ZrRuCl₈ (P1̄, triclinic) / r2SCAN+rVV10 / density: 3.04 g/cm³ / energy above competing phases: 55 meV/atom / cohesive energy: 3.74 eV/atom
Tl₂LuYTe₄ (I4̄2m, tetragonal) / HSEsol / calculated band gap: 1.29 eV
KGaGe (P6̄m2, hexagonal) / r2SCAN / net magnetic moment: 0.00 μB per atom
CsNb₂O₄ (Pmm2, orthorhombic) / PBEsol / volume: 15.8 Å³ per atom
Fe₂SbO₆ (C2, monoclinic) / r2SCAN+U / largest atomic moment: 3.98 μB / magnetisation: 0.12 T / lead of parallel spins over the best other order: -83.6 meV per magnetic atom
KLiCd₂BiSb (Amm2, orthorhombic) / r2SCAN / formation energy: -0.40 eV per atom
Cs2KCl (P4/nmm) / PBE / density: 1.69 g/cm³ / energy above competing phases: 74 meV/atom / cohesive energy: 1.87 eV/atom / states at Fermi level: 0.58 per eV per atom
V₉Ir₃Si₄ (Pmm2, orthorhombic) / r2SCAN / calculated band gap: 0.00 eV
Sr₂CuPdO₄ (P2₁/m, monoclinic) / r2SCAN / volume: 14.7 Å³ per atom
tellurium-I / PBE / net magnetic moment: 0.00 μB per atom
Li₈Sb₂Te (Immm, orthorhombic) / r2SCAN / net magnetic moment: 0.00 μB per atom
Li₂ZrP₂ (P3̄m1, trigonal) / r2SCAN+rVV10 / volume: 16.9 Å³ per atom
ZrNi4Al8 (I4/mmm) / PBEsol, Reuss's bound at 300 K / Reuss bulk modulus at 300 K by PBEsol: 135.9 GPa
MoO3 (Pm-3m) / r2SCAN+U / volume: 13.6 Å³ per atom [experimental value: MoO3 (Pnma): volume = 12.68 Å³/atom (diffraction)]
Fe₂IrSi (P4̄3m, cubic) / r2SCAN / formation energy: -0.39 eV per atom
Mn₂OSe (I4̄2d, tetragonal) / r2SCAN / lead of parallel spins over the best other order: -233 meV per magnetic atom